Computed values

According to GW (G₀W₀@PBE), cubic ClNa3O (space group Pm-3m, No. 221) has a calculated VBM–CBM gap of 3.7 eV.
According to DFT-HSE06, zinc-blende indium monophosphide (-3% [110] uniaxial strain) has a calculated VBM–CBM gap of 1.1 eV. As measured, unstrained InP (zincblende, F-43m) has a band gap of 1.42 eV.
According to DFT-PBEsol, tetragonal Cd2F6Pb (space group I4/mmm, No. 139) (biaxial ε∥ = +1.5%, (001) plane) has a calculated VBM–CBM gap of 2.4 eV.
At the PBEsol+D3(BJ)-ATM level, rock-salt MgS (space group Fm-3m) shows a calculated VBM–CBM gap of 2.8 eV.
According to revPBE+D3(BJ), rhombohedral HgPbSSe (space group R3m, No. 160) has a calculated VBM–CBM gap of 0.0 eV.
At the DFT-r2SCAN level, orthorhombic tantalum disilicide (space group Fddd, No. 70) shows a calculated VBM–CBM gap of 0.0 eV. In experiments on TaSi2 (P6422), the band gap is 0 eV (a metal, no gap).
At the DFT-PBEsol level, trigonal ClCo2P (space group P3m1, No. 156) shows a calculated VBM–CBM gap of 0.0 eV.
According to DFT-HSE06, orthorhombic SiSn (space group Pmma, No. 51) (remark: doubtful: the step to a band edge, which was taken from another method's bands, may not hold here) has a calculated VBM–CBM gap of 0.0 eV.
According to WC, orthorhombic CuInSSe (space group Pmm2, No. 25) (-2.25% strain along the [100] axis, no transverse cell relaxation) has a calculated VBM–CBM gap of 0.0 eV. In the lab, unstrained CuInSSe (alloy, I-42d) shows a band gap of 1.2 eV.
At the DFT-HSE06 level, stishovite (silicon(IV) oxide) (space group P42/mnm, No. 136) shows a calculated VBM–CBM gap of 7.2 eV. In experiments on it, the optical gap is 8.75 eV (single crystal, 290 K, optical absorption threshold).
According to LAK, GeSiC2 (space group R3m) (on the lattice of SnSiC2) has a calculated VBM–CBM gap of 2.3 eV.
At the DFT-HSE06 level, AsSbSe3 (space group R3m) (remark: doubtful: the step to a band edge, which was taken from another method's bands, may not hold here) shows a calculated VBM–CBM gap of 0.4 eV.
According to HSE03, rutile (titanium(IV) oxide) (biaxial ε∥ = +1.2%, (001) plane) has a calculated VBM–CBM gap of 3.0 eV. In the lab, unstrained TiO2 (rutile, P42/mnm) shows a band gap of 3.06 eV.
According to DFT-PBE, tetragonal O5TaV (space group I4mm, No. 107) (keeping the TaNbO5 lattice) (remark: doubtful: the gap is so narrow that the bands may be crossed or inverted) has a calculated VBM–CBM gap of 0.1 eV.
According to DFT-PBE, hexagonal trititanium aluminide (space group P63/mmc, No. 194) (+1% strain along the [0001] axis, no transverse cell relaxation) has a calculated VBM–CBM gap of 0.0 eV. As measured, unstrained Ti3Al (P63/mmc) has a band gap of 0 eV (metallic, no gap).
At the LAK level, rhombohedral PbSSeSn (space group R3m, No. 160) (+1.6% equibiaxial strain in (0001), other strain components zero) (remark: doubtful: it relaxed to a cell whose proportions differ from the given one's by over 8%) shows a calculated VBM–CBM gap of 1.3 eV.
At the HSE06@PBE level, rhombohedral cesium trichlorogermanate (space group R3m, No. 160) shows a calculated VBM–CBM gap of 1.9 eV.
According to DFT-PBE, orthorhombic barium manganese tetrafluoride (space group Cmc21, No. 36) has a calculated VBM–CBM gap of 2.0 eV.
At the DFT-PBEsol level, tetragonal Co7Cu (space group P4/mmm, No. 123) (biaxial ε∥ = -0.5%, (001) plane) shows a calculated VBM–CBM gap of 0.0 eV.
At the DFT (LDA) level, trigonal CeOTe (space group P3m1, No. 156) (biaxial ε∥ = -1.6%, (11-20) plane) shows a calculated VBM–CBM gap of 0.0 eV.
At the r2SCAN+rVV10 level, Ta5NbC6 (space group Pmmm) shows a calculated VBM–CBM gap of 0.0 eV.
At the DFT-HSE06 level, K2TlScBr6 (space group Fm-3m) (at 4 GPa) shows a calculated VBM–CBM gap of 3.1 eV.
At the DFT-PBE level, beta-YPS (biaxial ε∥ = +0.8%, (100) plane) shows a calculated VBM–CBM gap of 4.8 eV.
At the DFT-r2SCAN level, tetragonal NbO6Pb2Ru (space group P4/mbm, No. 127) shows a calculated VBM–CBM gap of 0.0 eV.